Calculated properties

tetragonal CoAuSn (I4/mmm, no. 139) by r²SCAN => heat of formation 0.15 eV atom⁻¹
triclinic C6H6Cl6FeO9Ru2 (P-1, no. 2), under an applied pressure of 0.5 GPa by DD-RSH-CAM => calculated band gap E_g 5.88 eV
L21 InMnAu2 by LDA => density of electronic states g(E) within roughly 0.2 eV on either side of the Fermi level 0.413 states/eV per atom, average band velocity magnitude at E_F 7.861 10⁵ m/s, spin polarisation in the vicinity of the Fermi level -24.78 %, maximum local spin moment 3.709 μ_B
tetragonal RuRh2In3 (P4/mmm, no. 123) by MACE-MPA-0 (machine-learned potential) => elastic stiffness constant C44 79.52 GPa, isotropic Poisson ratio (VRH) 0.316, longitudinal acoustic velocity (polycrystalline average) 4.615 km/s, aggregate shear-wave velocity V_S 2.394 km/s, Debye characteristic temperature from elastic data 310.5 K
orthorhombic MgNi2O3 (Immm, no. 71) by PBEsol => magnetic moment 0.62 μB per atom
monoclinic Ir2Co2NiAl5 (C2/m, no. 12) by PBEsol => heat of formation -0.72 eV atom⁻¹
triclinic ordered KSbTe0.5Se1.5 (P1, no. 1), constrained to the Rb2Sb2TeSe3 lattice by PBEsol => calculated lowest direct bandgap 1.244 eV
hexagonal Co12Ag3Pd (P-6m2, no. 187) by EAM (force field) => min. optical phonon freq. at Γ (imag. as negative) 72.44 cm^-1
trigonal iron thiogallate, ferromagnetic by rev-vdW-DF2 => density of electronic states g(E) within roughly 0.4 eV on either side of the Fermi level 0.560 states/eV per atom, spin polarisation in the vicinity of the Fermi level -57.09 %, maximum local spin moment 3.251 μ_B
V2O5 (Pbam), +3% shear strain between [010] and [001] by r²SCAN => calculated band gap E_g 1.55 eV [experimental value: unstrained V2O5 (Pmmn): band gap = 2.23 eV]
orthorhombic Ba2IrAuCd4 (Amm2, no. 38) by PBEsol => density ρ 9.108 g/cm^3, mean nearest-neighbour distance 2.884 angstrom, length of lattice vector a 8.189 angstrom, lattice constant b 4.509 angstrom, c 11.00 angstrom, ⟨d_NN⟩ (Au site, 6-fold coordination) 2.902 angstrom
tetragonal TaCo2Al5 (I4/mmm, no. 139) by r²SCAN => atomic volume 13.5 Å³ per atom
Li2MgY3S6 (C2/m) by PBEsol => atomic volume 19.2 Å³ per atom
orthorhombic BaInSn4 (Immm, no. 71) by r²SCAN => density of electronic states g(E) within roughly 0.2 eV on either side of the Fermi level 0.346 states/eV per atom
NaLiRaSnSe4 (I-4), -0.8% biaxial strain in the (001) plane by r²SCAN => calculated band gap E_g 2.41 eV
orthorhombic Ti2Cu3Ag3 (Pmm2, no. 25), +2.4% biaxial strain parallel to (001) by EAM (force field) => atomic volume 16.1 Å³ per atom
cubic TiFeCoGe (F-43m, no. 216), constrained to the CrFeCoGe lattice by PBEsol => density of electronic states g(E) within roughly 0.2 eV on either side of the Fermi level 0.511 states/eV per atom, average band velocity magnitude at E_F 2.140 10⁵ m/s, spin polarisation in the vicinity of the Fermi level 94.42 %, G_VRH 96.29 GPa, Hill-averaged Young's modulus 259.2 GPa, elastic stiffness constant C11 351.6 GPa
Fe2PdNi5 (Pbam) by EAM (force field) => atomic volume 11.7 Å³ per atom
rhombohedral NiTiO3 (nickel titanium trioxide) (R32, no. 155), R32 atomic arrangement with 12% mixed pairs by r²SCAN => heat of formation -2.39 eV atom⁻¹ [experimental value: NiTiO3 (R-3): formation enthalpy = -1202.4 kJ/mol, or -2.4924 eV/atom (298 K)]
rhombohedral SnBi2HfO6 (R3, no. 146) by r²SCAN => average electron effective mass 0.66 m0
trigonal In2Al4As5Bi (P3m1, no. 156), -0.75% biaxial strain parallel to (0001) by PBEsol => strain energy E_s 1.206 meV/atom, mean biaxial stress (tension positive) -0.992 GPa
orthorhombic FePt2Co (Pmmm, no. 47) by r²SCAN => atomic volume 13.7 Å³ per atom
monoclinic Ti2HgBr4 (C2/m, no. 12) by LDA => calculated lowest direct bandgap 0.243 eV
GaAl2As3 (P3m1), +2.4% biaxial strain in the (0001) plane by GFN1-xTB (tight binding) => strain energy E_s 9.504 meV/atom, mean biaxial stress (tension positive) 2.715 GPa
hexagonal NaCaLuH6 (P-6, no. 174), +1.6% biaxial strain parallel to (11-20) by HSE06 => strain component in the direction normal to (11-20) -0.813 %
orthorhombic SrYMg4Ir2 (Amm2, no. 38) by r²SCAN => density of electronic states g(E) within roughly 0.2 eV on either side of the Fermi level 0.524 states/eV per atom
orthorhombic ordered Mg0.5Hg0.5SiAs2 (Ama2, no. 40) by PET-OMAD-S (machine-learned potential) => heat of formation -0.07 eV atom⁻¹
rhombohedral Cd3BeS4 (R-3m, no. 166) by HSE06 => calculated band gap E_g 1.22 eV
tetragonal Cu4Zn5 (I4/mmm, no. 139) by PET-MAD-S 1.6 (machine-learned potential) (remark: doubtful: it relaxed to a cell whose proportions differ from the given one's by over 8%) => elastic stiffness constant C44 75.69 GPa, isotropic Poisson ratio (VRH) 0.338, longitudinal acoustic velocity (polycrystalline average) 4.385 km/s, aggregate shear-wave velocity V_S 2.168 km/s, Debye characteristic temperature from elastic data 311.4 K
hexagonal lanthanum sesquioxide by WC => atomic volume 16.0 Å³ per atom [experimental value: La2O3 (Ia-3): volume = 18.62 Å³/atom (diffraction)]
Ba4CuAuSb2 (P4/mmm), on the lattice of Ba4CuAuAs2 by r²SCAN => hole effective mass m_h* harmonically averaged over directions 0.134 m0
orthorhombic LaYAl2 (Amm2, no. 38) by r²SCAN (remark: doubtful: it includes the strain energy of another functional's geometry) => energy difference ΔE with respect to the P4/mmm phase 25.05 meV/atom